Computed values

Calculations on Y3LuO6 [R3] with MACE-MPA-0 (machine-learned potential) yield an elastic constant C44 of 67.58 GPa.

Calculations on Ga₃PAs₂ [P3m1, trigonal] (applied [11̄00]–[0001] shear of +3.38%) with GW (G0W0 from PBE) yield a calculated smallest direct gap of 1.525 eV.

With DFT-r2SCAN, we obtain for a freestanding sheet of Zr₂S₃Se an electron affinity of 5.25 eV.

Calculations on ScPb₂NbO₆ [Pmm2, orthorhombic] with DFT-r2SCAN yield a lattice constant a of 4.018 Å, a lattice constant b of 8.089 Å, a lattice constant c of 4.284 Å, a density of 7.731 g/cm³, a mean distance to the nearest neighbour of 2.040 Å and a shortest distance from O to its first shell of neighbours of 1.814 Å.

Calculations on GaAl₃Sb₄ [R3m, rhombohedral] with DFT-PBE yield a lattice constant a of 4.405 Å, a lattice constant c of 43.12 Å, a density of 4.383 g/cm³, a mean distance to the nearest neighbour of 2.696 Å, a shortest distance from Ga to its first shell of neighbours of 2.692 Å and a longest distance from Ga to its first shell of neighbours of 2.696 Å.

Calculations on spinel Y₂CdS₄ [Fd3̄m, cubic] (+1% (001) biaxial strain) with PET-OMAD-S (machine-learned potential) yield an energy relative to the unstrained cell of 1.056 meV/atom and a mean in-plane stress, positive in tension of 0.665 GPa.

With RPBE, we obtain for Ta3B2Si [P-3m1] a density of states within about 0.2 eV of the Fermi level of 0.373 states/eV per atom.

Calculations on MoGa₂ [P6₃/mmc, hexagonal] with vdW-DF (remark: doubtful: it includes the strain energy of another functional's geometry) yield a formation energy of 0.45 eV/atom.

Calculations on Ba₂La₂MnO₆ [I4/mmm, tetragonal] (-0.5% [110] uniaxial strain) with DFT-PBEsol yield a largest spin moment on one atom of 3.463 μB, an energy relative to the unstrained cell of 0.200 meV/atom and a uniaxial stress, positive in tension of -0.687 GPa.

Calculations on orthorhombic calcium titanate (-1% [001] uniaxial strain) with DFT-PBEsol yield a lattice constant a of 5.450 Å, a lattice constant b of 7.601 Å, a lattice constant c of 5.277 Å, a density of 4.130 g/cm³, a mean distance to the nearest neighbour of 2.018 Å and a shortest distance from Ca to its first shell of neighbours of 2.310 Å. In experiments on CaTiO3 (perovskite, Pnma), a = 3.81 Å (idealised cubic cell, true symmetry lower, on the paper's own axes). In experiments on unstrained CaTiO3 (perovskite, Pnma), the density is 4.01 g/cm³ (specific gravity).

Calculations on ZrAlFe₄ [Pmma, orthorhombic] (antiferromagnetic order between adjacent (110) planes) with DFT-PBEsol yield a density of states within about 0.4 eV of the Fermi level of 1.367 states/eV per atom, a largest spin moment on one atom of 0.936 μB and an energy relative to the ferromagnetic start of 113.7 meV per Fe atom.

With HSE06@PBE, we obtain for wurtzite cadmium telluride a calculated smallest direct gap of 1.484 eV. When CdTe (P63mc) is measured, the band gap is 1.47 eV (film, UV-Vis absorption).